First-principles data

Task: estimate the DFT-PBE result for hexagonal CoFeSn2 in P6/mmm (+3.6% biaxial strain in the (0001) plane).
Answer: net moment 0.48 μB/atom

Task: estimate the DFT (r2SCAN) result for orthorhombic AlGaPt8Y2 in Cmmm.
Answer: density of states within about 0.4 eV of the Fermi level 0.359 states/eV per atom

Task: estimate the MACE-MPA-0 (machine-learned potential) result for monoclinic Cd4SSeTe2 in P2/m.
Answer: bulk modulus 48 GPa

Task: estimate the PET-OMat-S (machine-learned potential) result for Ce2HfO6 in Immm (+2% uniaxial strain along [100]).
Answer: energy relative to the unstrained cell 2.500 meV/atom and uniaxial stress, positive in tension 3.178 GPa

Q: What does TPSS give for WMo3 in Pmma (+3.6% uniaxial strain along [001])?
A: The density of states within about 0.2 eV of the Fermi level is 0.575 states/eV per atom.

Task: estimate the DFT-PBE result for trigonal Al3As6BGa2 in P3m1 (+0.75% shear strain between [11-20] and [1-100]).
Answer: mean distance to the nearest neighbour 2.386 Å, shortest distance from Al to its first shell of neighbours 2.445 Å and longest distance from Al to its first shell of neighbours 2.503 Å

Task: estimate the PW91 result for W3MoC4 in Amm2.
Answer: density of states within about 0.2 eV of the Fermi level 0.170 states/eV per atom

Q: What does GW (G0W0 from PBEsol) give for Al3GaSb2As2 in Fmm2?
A: The theoretical smallest direct gap is 0.998 eV.

Task: estimate the DFT (r2SCAN) result for hexagonal close-packed Ir (+1% biaxial strain in the (0001) plane).
Answer: volume 14.5 Å³/atom
Experiment gives unstrained Ir (Fm-3m) a volume of 14.15 Å³/atom (diffraction).

Q: What does DFT (r2SCAN) give for orthorhombic ordered PbS0.2Se0.8 in Immm (+2.4% uniaxial strain along [001])?
A: The lattice constant a is 4.280 Å, the lattice constant b is 6.135 Å, the lattice constant c is 22.23 Å, the density is 7.877 g/cm³, the mean distance to the nearest neighbour is 3.053 Å and the shortest distance from S to its first shell of neighbours is 3.019 Å.

Task: estimate the DFT-PBEsol result for hexagonal Mo2N3Ta in P-6m2.
Answer: density of states within about 0.4 eV of the Fermi level 0.402 states/eV per atom

Q: What does MACE-MPA-0+D3(BJ) (machine-learned potential) give for rhombohedral BeSe2Zn in R3m?
A: The volume is 19.8 Å³/atom.